Q: What does SevenNet-l3i5 (machine-learned potential) give for MnPd3B2C2 (P-6m2)?
A: The lowest zone-centre optic mode frequency (negative when imaginary) is -60.73 cm-1.

Q: What does GGA-PBE give for barium zirconium tin oxide (Ba₃ZrSn₂O₉) (Cmmm, #65)?
A: The mean atomic volume is 15 Å³ per atom.

Q: What does GGA-PBEsol give for cerium aluminum germanide (CeAlGe) (I4₁md, #109) (-1.5% [100] uniaxial strain)?
A: The unit-cell parameter c is 14.78 Å, the density is 6.182 g/cm³, the avg. NN distance rNN is 2.685 Å, the shortest Al nearest-neighbour distance is 2.429 Å, the longest Al–X distance (X = first-shell neighbor) is 2.442 Å and the mean transverse normal strain is 0.475 %.
As measured, unstrained CeAlGe (body-centred tetragonal, I41md) has a = 4.29, c = 14.74 Å (powder X-ray diffraction).

Q: What does HSE give for lithium niobate (P2₁/c, #14)?
A: The theoretical Eg^dir is 4.949 eV.
Measurements on LiNbO3 (R3c) find a smallest direct gap of 3.8 eV (single crystal, optical absorption).

Q: What does GGA-PBEsol give for zirconium cadmium hydride (ZrCdH₃) (Cmcm, #63)?
A: The formation energy per atom is -0.2 eV/atom.

Task: estimate the LDA result for SnZnSe2 (R3m).
Answer: me* 0.34 m₀

Task: estimate the GGA-PBE result for Cu₅In₃ intermetallic (P-6m2, #187).
Answer: density of states N(E) averaged over approximately EF ± 0.2 eV 0.241 states/eV per atom

Task: estimate the PET-OMAD-S (machine-learned potential) result for GeO2 (C2/c) (+0.5% biaxial strain in the (001) plane).
Answer: E_strain 0.168 meV per atom and mean in-plane normal stress in the tension-positive convention 0.330 GPa

Task: estimate the WC result for smithsonite (zinc carbonate) (R-3c, #167) (+1% (0001) biaxial strain).
Answer: theoretical Eg^dir 4.755 eV

Q: What does PBEsol+D3(BJ) give for α-SnCN₂H₅I₃ (Amm2, #38) (-1.5% [010] uniaxial strain)?
A: The mh* (harmonic average over directions) is 0.102 m₀.

Q: What does LDA give for strontium molybdenum manganese oxide (Sr₂MoMnO₆) (P4/mmm, #123)?
A: The total magnetic moment per atom is 0.3 μB/atom.

Q: What does HSE give for ordered Ga₀.₅Al₀.₅N (P3m1, #156)?
A: The theoretical Eg^dir is 4.216 eV.

Task: estimate the LDA result for ordered MoS₀.₇₅Te₁.₂₅ (Pm, #6) (+3% (001) biaxial strain).
Answer: density of states N(E) averaged over approximately EF ± 0.4 eV 0.408 states/eV per atom

Q: What does GGA-PBE give for 14H-silicon carbide (+1% (0001) biaxial strain)?
A: The me* is 0.45 m₀.
Measurements on unstrained SiC (phase not stated) find an electron mass of 0.6 m_e (mean value).

Q: What does GGA-PBEsol give for GaAlSb2 (Cm) (+3.6% uniaxial strain along [100], other dimensions held)?
A: The me* is 0.03 m₀.

Q: What does GGA-PBEsol give for L10 PdZn (uniaxial [001] strain of +1.6%, laterally clamped)?
A: The avg. NN distance rNN is 2.645 Å, the shortest Pd nearest-neighbour distance is 2.645 Å and the longest Pd–X distance (X = first-shell neighbor) is 2.851 Å.

Q: What does LDA give for zinc-blende CdTe (F-43m) (-1.5% uniaxial strain along [111]) (remark: without LO-TO splitting)?
A: The highest Γ-point phonon frequency is 157 cm-1.
In experiments on unstrained CdTe (F-43m), the highest zone-centre phonon is 141 cm⁻¹ (Raman scattering).

Q: What does GGA-PBEsol give for Re2SSe2Te (P-3m1)?
A: The total magnetic moment per atom is 0.1 μB/atom.

Q: What does PET-OMat-S (machine-learned potential) give for Fe9Co5Ni2 (P4/mmm)?
A: The bulk modulus B is 169 GPa.

Q: What does PET-OMAD-S+D3(BJ) (machine-learned potential) give for As3Sb (Pm) (at 0.5 GPa)?
A: The lowest zone-centre optic mode frequency (negative when imaginary) is 75.16 cm-1.

Task: estimate the optB88-vdW result for Ru₂CuAl₆ intermetallic (C2/m, #12) (at 2.5 GPa).
Answer: mean atomic volume 14 Å³ per atom

Task: estimate the PBE+D3 result for sodium bismuth selenide (NaBiSe₂) (Imma, #74).
Answer: formation energy per atom -0.7 eV/atom

Task: estimate the GGA-PBE result for Er12V2In3 (I4/mmm).
Answer: formation energy per atom -0.1 eV/atom

Task: estimate the GGA-PBE result for yttrium aluminum nitride (Y₂AlN₃) (C2/m, #12) (with the lattice vectors of Sc₂AlN₃).
Answer: Hill shear modulus 173.4 GPa, VRH Young's modulus 447.7 GPa, polycrystalline Poisson's ratio ν (Hill average) 0.291, longitudinal sound speed in the polycrystalline material 9.566 km/s, transverse sound velocity vt of the polycrystalline aggregate 5.191 km/s and elastic-constant Debye temperature TD 784.6 K

Q: What does GGA-PBE give for B2 TiRu (Pm-3m, #221)?
A: The density of states N(E) averaged over approximately EF ± 0.2 eV is 0.254 states/eV per atom and the Fermi velocity averaged over the Fermi surface is 7.060 10⁵ m/s.

Q: What does r²SCAN give for tin titanium selenide (SnTi₃Se₈) (P-4, #81)?
A: The theoretical Eg^dir is 1.221 eV.

Task: estimate the GGA-PBEsol result for ordered Mg₀.₂₅Zn₀.₇₅O (P-4m2, #115) (+4.5% [110] uniaxial strain).
Answer: unit-cell parameter a 3.277 Å, unit-cell parameter c 8.846 Å, density 4.980 g/cm³, avg. NN distance rNN 1.976 Å, shortest O nearest-neighbour distance 1.974 Å and longest O–X distance (X = first-shell neighbor) 1.980 Å

Task: estimate the AM05 result for CoCuAl₂ intermetallic (P4/mmm, #123) (+1.5% [100] uniaxial strain).
Answer: density of states N(E) averaged over approximately EF ± 0.2 eV 0.486 states/eV per atom, Fermi velocity averaged over the Fermi surface 4.708 10⁵ m/s, spin polarisation of the electronic states near the Fermi level -0.49 % and maximum site-projected spin moment 0.305 μ_B

Task: estimate the PBE+U result for mercury cobalt fluoride (HgCoF₄) (Pbcn, #60).
Answer: maximum site-projected spin moment 2.790 μ_B

Task: estimate the LDA result for La2FeTiS6 (Fm-3m) (remark: doubtful).
Answer: density of states N(E) averaged over approximately EF ± 0.2 eV 0.294 states/eV per atom

Task: estimate the GGA-PBEsol result for ordered Al₀.₅Ga₁.₅O₃ (Cm, #8) (+1% (010) biaxial strain).
Answer: me* 0.27 m₀

Task: estimate the revTPSS result for Co₂CuAl intermetallic (Pmmm, #47) (with the lattice vectors of Ta₂CuAl).
Answer: total magnetic moment per atom 0.7 μB/atom